{"compound": "NiCu2Zn", "space_group": "P4/mmm", "system": "+2% biaxial strain in the (001) plane", "method": "r2SCAN meta-GGA", "cell volume per atom [Å^3/atom]": 12, "observed": "unstrained NiCu2Zn (P4/mmm): volume = 12.01 Å³/atom (diffraction)"}
{"compound": "trigonal W2S3Te", "space_group": "P3m1, No. 156", "method": "HSE06@PBE", "calculated direct band gap [eV]": 1.621}
{"compound": "monoclinic WMoP3Bi", "space_group": "Cm, No. 8", "method": "BLYP", "cell volume per atom [Å^3/atom]": 19}
{"compound": "orthorhombic MgAgP", "space_group": "Pnma, No. 62", "system": "+1.5% (001) biaxial strain", "method": "HSE06 hybrid DFT", "remark": "doubtful: the step to a band edge, which was taken from another method's bands, may not hold here", "calculated Eg [eV]": 0.0}
{"compound": "HfSTe", "system": "free-standing 2D crystal", "method": "WC", "remark": "doubtful", "vacuum work function [eV]": 5.3}
{"compound": "tetragonal ScGa2AlN4", "space_group": "P-42m, No. 111", "method": "SevenNet-0 (machine-learned potential)", "cell volume per atom [Å^3/atom]": 12}
{"compound": "tetragonal WTeO6", "space_group": "P4/mbm, No. 127", "method": "DFT (PBE)", "electron band mass [m_e]": 0.42}
{"compound": "Ag3Cu2In", "space_group": "P-6m2", "method": "SCAN", "remark": "doubtful", "density of states within about 0.2 eV of the Fermi energy [states/eV per atom]": 0.237}
{"compound": "hexagonal NaLiBa2Sb2", "space_group": "P-62m, No. 189", "method": "DFT (PBE)", "orientationally averaged effective hole mass (harmonic average) [m_e]": 0.224}
{"compound": "monoclinic InGaAl2P4", "space_group": "Cm, No. 8", "method": "DFT (PBE)", "remark": "doubtful", "electron band mass [m_e]": 0.34}
{"compound": "α′-Ag3In", "space_group": "Pm-3m, No. 221", "system": "+3% axial strain in the [001] direction", "method": "DFT-LDA", "remark": "doubtful: the k-mesh, or the interpolation on it, may be too coarse", "strain energy per atom [meV atom⁻¹]": -0.817, "σ_uniaxial (tensile > 0) [GPa]": 0.402}
{"compound": "hexagonal Ni2AsSb", "space_group": "P-6m2, No. 187", "system": "+1.5% axial strain in the [11-20] direction", "method": "DFT (PBE)", "cell volume per atom [Å^3/atom]": 17}
{"compound": "cubic AgCu2Sn", "space_group": "F-43m, No. 216", "system": "pressurized to 4 GPa", "method": "PET-OMat-S (machine-learned potential)", "cell volume per atom [Å^3/atom]": 16}
{"compound": "Zr3TiPt4Si4", "space_group": "Pm", "system": "-1% biaxial strain in the (001) plane", "method": "DFT (PBEsol)", "cell volume per atom [Å^3/atom]": 15}
{"compound": "InS", "space_group": "P-6m2", "method": "PBE+D3(BJ)", "min. optical phonon freq. at Γ (imag. as negative) [cm-1]": 23.33}
{"compound": "YScAlInN4", "space_group": "Cm", "system": "+2.4% uniaxial strain along [001], other dimensions held", "method": "DFT (PBE)", "strain energy per atom [meV atom⁻¹]": 4.650, "σ_uniaxial (tensile > 0) [GPa]": 5.151}
{"compound": "orthorhombic Ba2SrTi3O9", "space_group": "Amm2, No. 38", "method": "DFT (PBEsol)", "formation enthalpy [eV atom⁻¹]": -3.2}
{"compound": "tetragonal WTiGe2Si2", "space_group": "P4mm, No. 99", "method": "r2SCAN meta-GGA", "cell volume per atom [Å^3/atom]": 15}
{"compound": "monoclinic Sc2TaNbO8", "space_group": "P2, No. 3", "method": "MACE-MPA-0+D3(BJ) (machine-learned potential)", "remark": "without LO-TO splitting", "highest Γ-point phonon frequency [cm-1]": 806}
{"compound": "InSeBr", "space_group": "Pnma", "method": "PBE+D3(BJ)", "density [g/cm³]": 4.874, "mean nearest-neighbour (NN) spacing [Å]": 2.698, "a [Å]": 9.911, "length of lattice vector b [Å]": 3.841, "c [Å]": 9.797, "mean bond length between the In site and its 5 nearest neighbours [Å]": 2.711, "observed": "InSeBr (CdCl2 type, R-3m): density = 5.11 g/cm³ (experimental density, not X-ray)"}
{"compound": "hexagonal SrTiO3", "space_group": "P6_3/mmc, No. 194", "method": "DFT (PBEsol)", "calculated Eg [eV]": 1.8, "observed": "SrTiO3 (Pm-3m): band gap = 3.2 eV (bulk)"}
{"compound": "cubic HgBi3", "space_group": "Pm-3m, No. 221", "method": "DFT-LDA", "density of states within about 0.2 eV of the Fermi energy [states/eV per atom]": 0.634}
{"compound": "PbC3O8", "space_group": "Immm", "method": "DFT (PBEsol)", "cell volume per atom [Å^3/atom]": 11}
{"compound": "Ge2SeTe", "system": "free-standing 2D crystal, isotropic in-plane strain of +3%", "method": "DFT-LDA", "orientationally averaged effective hole mass (harmonic average) [m_e]": 0.142, "strain energy per atom [meV atom⁻¹]": 15.54, "average in-plane stress (tensile positive) [N/m]": 3.878}
{"compound": "orthorhombic CoNi3Si8", "space_group": "Pmmm, No. 47", "method": "DFT-LDA", "remark": "doubtful", "density of states within about 0.4 eV of the Fermi energy [states/eV per atom]": 0.198}
{"compound": "monoclinic Cd6S5Se", "space_group": "Cm, No. 8", "method": "DFT (PBEsol)", "a [Å]": 15.34, "length of lattice vector b [Å]": 4.159, "c [Å]": 9.887, "density [g/cm³]": 4.986, "mean nearest-neighbour (NN) spacing [Å]": 2.532, "lattice parameter β (conventional cell) [°]": 105.2}
{"compound": "CdSn2ZnO4", "space_group": "P4mm", "method": "rVV10", "orientationally averaged effective hole mass (harmonic average) [m_e]": 0.711}
{"compound": "CoNi3GeSi3", "space_group": "Pm", "system": "+1% biaxial strain in the (010) plane", "method": "r2SCAN meta-GGA", "a [Å]": 5.210, "length of lattice vector b [Å]": 3.240, "c [Å]": 5.775, "density [g/cm³]": 6.675, "mean nearest-neighbour (NN) spacing [Å]": 2.274, "minimum first-shell coordination distance d_min of Ge [Å]": 2.337}
{"compound": "Mo2Ta2Se3Te5", "system": "free-standing 2D crystal, constrained to the Mo2V2Se3Te5 lattice", "method": "r2SCAN meta-GGA", "remark": "doubtful", "vacuum work function [eV]": 4.7}
{"compound": "trigonal Hf3VC2N2", "space_group": "P3m1, No. 156", "method": "PET-OMAD-S (machine-learned potential)", "cell volume per atom [Å^3/atom]": 11}
{"compound": "cubic K3Sb", "space_group": "Fm-3m, No. 225", "system": "pressurized to 4 GPa", "method": "r2SCAN meta-GGA", "electron band mass [m_e]": 0.20}
{"compound": "rhombohedral Bi2Se3", "system": "pressurized to 6 GPa", "method": "PBE+D3(BJ)", "cell volume per atom [Å^3/atom]": 25, "observed": "Bi2Se3 (R-3m) at ambient pressure: volume = 28.38 Å³/atom (diffraction)"}